Simulation summary

cubic Al4P3N [No. 215]; PBE (remark: without LO-TO splitting); highest-frequency Γ mode without LO–TO splitting: 499 cm-1
trigonal tellurium [No. 152]; PBE; calculated smallest direct gap: 0.203 eV [measured: band gap = 0.32 eV (trigonal, quoted from earlier literature)]
cubic potassium hexaiodorhenate [No. 225]; PBE; V/N: 42 Å³ per atom [measured: K2ReI6 (Pc): volume = 38.75 Å³/atom (295 K, diffraction)]
trigonal ordered MoSe1.5Te0.5 [No. 164]; PBE+D3(BJ) (remark: doubtful: the gap is so narrow that the bands may be inverted); effective mass of electrons: 0.60 m_0
zinc-blende cadmium selenide [No. 216]; WC; V/N: 28 Å³ per atom [measured: CdSe (P63mc): volume = 28.05 Å³/atom (diffraction)]
monoclinic TaTiS2Se2 [No. 12], -0.75% biaxial strain in the (100) plane; PBE+D3(BJ); a-axis lattice constant: 13.12 Å; cell parameter along the b axis: 3.374 Å; c-axis length: 5.852 Å; crystal density: 6.417 g/cc; average nearest-neighbor distance: 2.470 Å; d_min(Ta–first shell): 2.457 Å
HgTe [F-43m]; rSCAN; V/N: 36 Å³ per atom [measured: volume = 33.50 Å³/atom (diffraction)]
tetragonal Mg2Pb3Se5 [No. 139], +1.6% uniaxial strain along [100]; PET-OMat-S (machine-learned potential); V/N: 27 Å³ per atom
trigonal InGa3As2Sb2 [No. 156], +2.4% biaxial strain in the (0001) plane; PET-MAD-S 1.6 (machine-learned potential); strain energy: 10.55 meV per atom; average in-plane normal stress (+ tensile, − compressive): 2.499 GPa
monoclinic TaAsO [No. 14]; r2SCAN; V/N: 16 Å³ per atom
tetragonal Ti3CN2 [No. 139]; MACE-MPA-0 (machine-learned potential); V/N: 10 Å³ per atom
ThCu4Al8 [I4/mmm]; r2SCAN; V/N: 15 Å³ per atom
Re2Zn [I4/mmm]; PBEsol; crystal density: 17.15 g/cc; average nearest-neighbor distance: 2.607 Å; a-axis lattice constant: 3.066 Å; c-axis length: 9.018 Å; mean distance between the zinc site and the 14 closest atoms: 2.824 Å
beta-lithium aluminate, on the lattice of LiGaO2; r2SCAN; calculated E_g: 5.4 eV
monoclinic HfMo2SnS8 [No. 12]; PET-OMAD-S (machine-learned potential); softest optical mode frequency at q = 0 (negative if unstable): -164.7 cm-1
hexagonal diamond Si [P63/mmc]; GFN1-xTB (tight binding); V/N: 22 Å³ per atom [measured: Si (Fd-3m): volume = 20.02 Å³/atom (298 K, diffraction)]